First-principles data

LDA predicts that a sheet of ScBiSe2Te (remark: without LO-TO splitting) has a maximum zone-center phonon frequency (no LO-TO splitting) of 257 1/cm.

PET-OMat-S (machine-learned potential) gives CdMnZnS3 [Imm2] (remark: not the ground state; without LO-TO splitting) a maximum zone-center phonon frequency (no LO-TO splitting) of 302 1/cm.

SevenNet-l3i5 (machine-learned potential) gives KBe2BO3H2 [R32] (remark: without LO-TO splitting) a maximum zone-center phonon frequency (no LO-TO splitting) of 2060 1/cm.

PET-OMat-S (machine-learned potential) gives ordered Ga$_{0.2}$Sc$_{0.8}$N [I4/m] (remark: without LO-TO splitting) a maximum zone-center phonon frequency (no LO-TO splitting) of 553 1/cm.

LDA gives AlBN2 [P-4m2] (+1.2% shear strain between [100] and [001]) (remark: without LO-TO splitting) a maximum zone-center phonon frequency (no LO-TO splitting) of 962 1/cm.

LDA predicts that Ga$_{2}$PN [P$\bar{4}$m2] (remark: without LO-TO splitting) has a maximum zone-center phonon frequency (no LO-TO splitting) of 505 1/cm.

PET-OMAD-S (machine-learned potential) predicts that Pb$_{3}$As$_{2}$O$_{8}$ [C2] (remark: without LO-TO splitting) has a maximum zone-center phonon frequency (no LO-TO splitting) of 790 1/cm.

SevenNet-0 (machine-learned potential) predicts that vanadium iron sulfide (V$_{4}$FeS$_{8}$) [F$\bar{4}$3m] (remark: without LO-TO splitting) has a maximum zone-center phonon frequency (no LO-TO splitting) of 365 1/cm.

GGA-PBEsol gives TlInS$_{2}$-III ((11$\bar{2}$0)-plane biaxial strain: +2%) (remark: without LO-TO splitting) a maximum zone-center phonon frequency (no LO-TO splitting) of 277 1/cm.

GGA-PBE gives Na3As-type Li$_{3}$P (remark: without LO-TO splitting) a maximum zone-center phonon frequency (no LO-TO splitting) of 483 1/cm.

LDA predicts that D03 Cu$_{3}$Al [Fm$\bar{3}$m] (remark: without LO-TO splitting) has a maximum zone-center phonon frequency (no LO-TO splitting) of 305 1/cm.

PBEsol+D3(BJ) predicts that Zn$_{2}$PCl [P3m1] (remark: without LO-TO splitting) has a maximum zone-center phonon frequency (no LO-TO splitting) of 381 1/cm.

PET-OMat-S (machine-learned potential) predicts that intermetallic AuCu$_{4}$In$_{3}$ [P$\bar{6}$m2] (remark: without LO-TO splitting) has a maximum zone-center phonon frequency (no LO-TO splitting) of 214 1/cm.

GGA-PBEsol gives Cd$_{4}$Zn$_{2}$S$_{3}$Se$_{3}$ [P3m1] (remark: without LO-TO splitting) a maximum zone-center phonon frequency (no LO-TO splitting) of 302 1/cm.

WC predicts that cubic ReO$_{3}$ ((110)-plane biaxial strain: +0.5%) (remark: without LO-TO splitting) has a maximum zone-center phonon frequency (no LO-TO splitting) of 737 1/cm.

PET-OMAD-S+D3(BJ) (machine-learned potential) gives ordered In$_{0.5}$Al$_{0.5}$Sb [P3m1] ((0001)-plane biaxial strain: +0.5%) (remark: without LO-TO splitting) a maximum zone-center phonon frequency (no LO-TO splitting) of 307 1/cm.

GFN1-xTB (tight binding) predicts that niobium ruthenium oxide (NbRu$_{3}$O$_{8}$) [Cmmm] (remark: without LO-TO splitting) has a maximum zone-center phonon frequency (no LO-TO splitting) of 618 1/cm.

PET-MAD-S 1.6 (machine-learned potential) predicts that YInAs$_{4}$Al$_{2}$N$_{8}$ [Cm] (remark: without LO-TO splitting) has a maximum zone-center phonon frequency (no LO-TO splitting) of 815 1/cm.

PET-OMAD-S (machine-learned potential) predicts that rock salt ScS [Fm$\bar{3}$m] (remark: without LO-TO splitting) has a maximum zone-center phonon frequency (no LO-TO splitting) of 332 1/cm.

MACE-MPA-0 (machine-learned potential) predicts that ordered In$_{0.6}$Ga$_{0.4}$N [R$\bar{3}$m] (remark: without LO-TO splitting) has a maximum zone-center phonon frequency (no LO-TO splitting) of 518 1/cm.

GGA-PBE predicts that calcium titanium oxide (CaTiO$_{3}$) [P4mm] (in the PbTiO$_{3}$ lattice) (remark: without LO-TO splitting) has a maximum zone-center phonon frequency (no LO-TO splitting) of 744 1/cm.

PET-OMat-S (machine-learned potential) gives lithium lanthanum cadmium arsenide (LiLaCdAs$_{2}$) [Pmmm] (in the LiLaCdP$_{2}$ lattice) (remark: without LO-TO splitting) a maximum zone-center phonon frequency (no LO-TO splitting) of 386 1/cm.

GFN1-xTB (tight binding) gives GeSi$_{2}$ [P$\bar{3}$m1] (remark: without LO-TO splitting) a maximum zone-center phonon frequency (no LO-TO splitting) of 435 1/cm.

GFN1-xTB (tight binding) gives HfTi$_{3}$C$_{3}$N [R3m] (remark: without LO-TO splitting) a maximum zone-center phonon frequency (no LO-TO splitting) of 605 1/cm.

SevenNet-l3i5 (machine-learned potential) predicts that Ba3HfZr2O9 [P4/mmm] (remark: without LO-TO splitting) has a maximum zone-center phonon frequency (no LO-TO splitting) of 696 1/cm.

MACE-MPA-0 (machine-learned potential) predicts that intermetallic InSn [P6$_{3}$/mmc] (+1% equibiaxial strain in (11$\bar{2}$0), other strain components zero) (remark: without LO-TO splitting) has a maximum zone-center phonon frequency (no LO-TO splitting) of 112 1/cm.

GGA-PBE predicts that ordered In$_{0.25}$Ga$_{0.75}$N [Amm2] (remark: without LO-TO splitting) has a maximum zone-center phonon frequency (no LO-TO splitting) of 647 1/cm.

Experimentally, BeTe (F-43m) has a highest zone-centre phonon of 461 cm⁻¹ (film, Raman scattering). GGA-PBEsol gives wurtzite BeTe [P6$_{3}$mc] ((0001)-plane biaxial strain: -2.25%) (remark: without LO-TO splitting) a maximum zone-center phonon frequency (no LO-TO splitting) of 524 1/cm.

GGA-PBE gives a two-dimensional (2D) nanosheet of molybdenum oxide (MoO$_{2}$) (remark: without LO-TO splitting) a maximum zone-center phonon frequency (no LO-TO splitting) of 713 1/cm.

MACE-MPA-0 (machine-learned potential) predicts that B$_{2}$NSb [R3m] (remark: doubtful: it relaxed to a cell whose proportions differ from the given one's by over 8%; without LO-TO splitting) has a maximum zone-center phonon frequency (no LO-TO splitting) of 1000 1/cm.

GGA-PBE gives KScSTe [R3m] (remark: without LO-TO splitting) a maximum zone-center phonon frequency (no LO-TO splitting) of 279 1/cm.

Experiment gives unstrained CuAlO2 (delafossite, R-3m) a highest zone-centre phonon of 767 cm⁻¹ (powder, Raman spectroscopy). rigid-ion Morse (force field) gives 2H-CuAlO$_{2}$ ((0001)-plane biaxial strain: -1.2%) (remark: without LO-TO splitting) a maximum zone-center phonon frequency (no LO-TO splitting) of 991 1/cm.